In₄Ga₄SSe₇ (No. 156) by PBE+D3(BJ) -> computed band gap 0.47 eV
CdPSe3 (R-3), +1% biaxial strain in the (0001) plane by HSE06@PBE -> computed band gap 1.94 eV; vs expt.: unstrained CdPSe3 (rhombohedral, R-3): band gap 2.28 eV
iron diphosphide (No. 58), at the lattice parameters of FeAs₂ by DFT-PBE -> computed band gap 0.25 eV; vs expt.: unstrained FeP2 (C18, Pnnm): band gap 0.4 eV
InGa5Te6 (Cm) by HSE06@PBE -> computed band gap 0.87 eV
Li₄H₃O₃Br (No. 11) by HSE06@PBE -> computed band gap 6.14 eV
BaPbHf₂O₆ (No. 25) by GW (G0W0@PBEsol) -> computed band gap 4.46 eV
FeRhPdAl (No. 47) by DFT (LDA) (remark: not the ground state) -> computed band gap 0.00 eV
Hf₂ZrS₆ (No. 148) by HSE06@PBE -> computed band gap 1.72 eV
Mo3SnTe8, sheet, -1.2% biaxial strain in its plane by PBE+D3(BJ) -> computed band gap 0.00 eV
Pb₃ZrTi₂O₉ (No. 99), +0.75% equibiaxial strain in (001) by PBE+U -> computed band gap 2.31 eV
Al₃Ni₂ (No. 166) by DFT-PBEsol -> computed band gap 0.00 eV
RbNaLi2O2 (Pmn21), -1.2% uniaxial strain along [001] by PBE0@PBE -> computed band gap 3.86 eV
alpha-plumbous oxide (No. 129) by DFT-HSE06 -> computed band gap 1.99 eV; vs expt.: band gap 1.92 eV (α-PbO litharge, tetragonal)
In2NCl (Pmn21) by HSE06@PBE -> computed band gap 1.56 eV
KLaTi2O6 (I-42m), +1.5% biaxial strain in the (001) plane by LAK -> computed band gap 2.48 eV
GeHfO₄ (No. 65), at the lattice parameters of GeTiO₄ by PBE0 -> computed band gap 4.40 eV
ditantalum pentoxide (No. 65), initial space group Cmmm by PBE0@PBE -> computed band gap 4.63 eV; vs expt.: Ta2O5 (phase not stated): band gap 4.0 eV
manganese selenogallate (No. 121) by DFT-r2SCAN -> computed band gap 1.09 eV; vs expt.: MnGa2Se4 (defective chalcopyrite, I-4): band gap 2.67 eV (single crystal, 0 K, temperature-dependent optical absorption)
BaSrTi2O6 (P4/mmm), -1.5% biaxial strain in the (001) plane by DFT-r2SCAN -> computed band gap 2.18 eV; vs expt.: Ba0.5Sr0.5TiO3 (alloy, Pm-3m): optical gap 3.96 eV (film)
shandite-type Rh₃Pb₂Se₂ by DFT-r2SCAN -> computed band gap 0.00 eV
MoCr₂Si₆ (No. 21), +1% equibiaxial strain in (001) by DFT-PBE -> computed band gap 0.22 eV
A15 trichromium silicide, at 4 GPa by SCAN -> computed band gap 0.00 eV; vs expt.: Cr3Si (A15, Pm-3n) at ambient pressure: band gap 0 eV (metallic, no gap)
YAgAs₂ (No. 129) by DFT-PBE -> computed band gap 0.00 eV
YSc₃InN₅ (No. 160) by WC -> computed band gap 0.44 eV